{"compound": "AuInSn2", "space_group": "P-3m1", "method": "DFT (PBEsol)", "lattice constant a [Å]": 4.466, "lattice constant c [Å]": 5.915, "density [g/cm³]": 8.926, "mean distance to the nearest neighbour [Å]": 2.862}
{"compound": "Hf2ZrC3", "space_group": "P-3m1", "method": "DFT (PBEsol)", "lattice constant a [Å]": 3.272, "lattice constant c [Å]": 8.014, "density [g/cm³]": 10.82, "mean distance to the nearest neighbour [Å]": 2.309}
{"compound": "TaRuO4", "space_group": "Pmmm", "method": "r2SCAN meta-GGA", "lattice constant a [Å]": 3.109, "lattice constant b [Å]": 6.568, "lattice constant c [Å]": 6.611, "density [g/cm³]": 8.512, "mean distance to the nearest neighbour [Å]": 1.979}
{"compound": "Zn3CdS2SeTe", "space_group": "Cm", "system": "+1.5% biaxial strain in the (001) plane", "method": "r2SCAN meta-GGA", "lattice constant a [Å]": 13.59, "lattice constant b [Å]": 8.244, "lattice constant c [Å]": 9.716, "density [g/cm³]": 4.943, "mean distance to the nearest neighbour [Å]": 2.440, "shortest distance from Te to its first shell of neighbours [Å]": 2.589}
{"compound": "AgAl", "space_group": "P-6m2", "system": "+1.6% (0001) biaxial strain", "method": "DFT (PBEsol)", "lattice constant a [Å]": 2.979, "lattice constant c [Å]": 4.301, "density [g/cm³]": 6.776, "mean distance to the nearest neighbour [Å]": 2.754, "shortest distance from Ag to its first shell of neighbours [Å]": 2.754, "longest distance from Ag to its first shell of neighbours [Å]": 2.979}
{"compound": "MnBi2Se2Te2", "space_group": "R3m", "system": "-1% biaxial strain in the (0001) plane", "method": "rev-vdW-DF2", "lattice constant a [Å]": 4.153, "lattice constant c [Å]": 40.00, "density [g/cm³]": 7.388, "mean distance to the nearest neighbour [Å]": 2.877, "shortest distance from Te to its first shell of neighbours [Å]": 2.904, "longest distance from Te to its first shell of neighbours [Å]": 3.243}
{"compound": "SnGeSi2O8", "space_group": "Pm", "system": "-0.75% (001) biaxial strain", "method": "DFT (PBEsol)", "lattice constant a [Å]": 4.329, "lattice constant b [Å]": 2.845, "lattice constant c [Å]": 8.963, "density [g/cm³]": 5.648, "mean distance to the nearest neighbour [Å]": 1.832, "shortest distance from Si to its first shell of neighbours [Å]": 1.783}
{"compound": "TaNbMo2Se8", "system": "two-dimensional structure, uniaxially strained in-plane by -0.75%, normal to a shortest lattice vector", "method": "DFT (PBE)", "lattice constant a [Å]": 6.821, "lattice constant b [Å]": 11.72, "mean distance to the nearest neighbour [Å]": 2.564, "height between the outermost atoms [Å]": 3.372, "shortest distance from Se to its first shell of neighbours [Å]": 2.557, "longest distance from Se to its first shell of neighbours [Å]": 2.604}
{"compound": "Hf5CuSn3", "space_group": "P6_3/mcm", "system": "-2.4% axial strain in the [0001] direction", "method": "DFT (PBEsol)", "lattice constant a [Å]": 8.518, "lattice constant c [Å]": 5.607, "density [g/cm³]": 12.37, "mean distance to the nearest neighbour [Å]": 2.769, "shortest distance from Hf to its first shell of neighbours [Å]": 2.643, "longest distance from Hf to its first shell of neighbours [Å]": 2.995, "measured": "unstrained Hf5CuSn3 (P63/mcm): a = 8.51 Å (X-ray powder diffraction)"}
{"compound": "YZrCo6", "space_group": "R3m", "method": "DFT (PBE)", "lattice constant a [Å]": 4.867, "lattice constant c [Å]": 48.78}
{"compound": "CrTiCN", "space_group": "Cm", "system": "-1.2% (001) biaxial strain", "method": "DFT (PBEsol)", "lattice constant a [Å]": 5.001, "lattice constant b [Å]": 2.955, "lattice constant c [Å]": 5.067, "density [g/cm³]": 5.928, "mean distance to the nearest neighbour [Å]": 2.038, "shortest distance from Ti to its first shell of neighbours [Å]": 2.071}
{"compound": "hydrogen chloride", "space_group": "Cmc2_1", "method": "rev-vdW-DF2", "remark": "doubtful", "lattice constant a [Å]": 5.959, "measured": "a = 5.825, b = 5.053, c = 5.373 Å (diffraction, on the paper's own axes)"}